DFT (r2SCAN) gives Zn3Cd2SeTe4 [R3m] (at p = 1.5 GPa) an atomic volume of 29 Å³/atom.

DFT-PBE predicts that GaInSe2 [P4/mmm] has an atomic volume of 24 Å³/atom.

DFT (r2SCAN) predicts that TiTa [Cmmm] (-1% biaxial strain in the (010) plane) has an atomic volume of 17 Å³/atom.

rev-vdW-DF2 predicts that GaB3N2P2 [Pmm2] has an atomic volume of 14 Å³/atom.

MACE-MPA-0 (machine-learned potential) predicts that RuYSr2O6 [R-3] has an atomic volume of 14 Å³/atom.

MACE-MPA-0 (machine-learned potential) predicts that Al3Zr2C4 [P63/mmc] (uniaxial strain ∥ [11-20]: +1%) has an atomic volume of 12 Å³/atom.

DFT (LDA) gives AlGaZnSe4 [I-4] (at p = 2 GPa) an atomic volume of 22 Å³/atom.

SevenNet-l3i5 (machine-learned potential) predicts that ZrTiN2 [P4/mmm] (+1% biaxial strain in the (110) plane) has an atomic volume of 11 Å³/atom.

DFT-PBEsol gives BiAgCs2IBr5 [I4mm] (at p = 6 GPa) an atomic volume of 31 Å³/atom.

rev-vdW-DF2 predicts that Ge2SbGaTe5 [P3m1] (biaxial ε∥ = -2%, (0001) plane) has an atomic volume of 28 Å³/atom.

DFT-PBE predicts that V2NPO [P2/m] has an atomic volume of 15 Å³/atom.

PET-OMat-S (machine-learned potential) predicts that osbornite (TiN) (biaxial ε∥ = -0.75%, (001) plane) has an atomic volume of 10 Å³/atom. In experiments on unstrained TiN (Fm-3m), the volume is 9.51 Å³/atom (diffraction).

CHGNet 0.3.0+D3(BJ) (machine-learned potential) gives Cd2AsCl [R3m] (-1.2% biaxial strain in the (0001) plane) (remark: doubtful: it relaxed to a cell whose proportions differ from the given one's by over 8%) an atomic volume of 28 Å³/atom.

PET-OMAD-S (machine-learned potential) predicts that InBP2 [P-4m2] (biaxial ε∥ = +1.5%, (001) plane) has an atomic volume of 18 Å³/atom.

PET-OMat-S (machine-learned potential) gives Cd4ZnHgTe6 [Pm] (+0.75% uniaxial strain along [010]) an atomic volume of 35 Å³/atom.

rigid-ion Morse (force field) predicts that SnGe2SiO8 [C2/m] (biaxial ε∥ = -0.5%, (001) plane) has an atomic volume of 10 Å³/atom.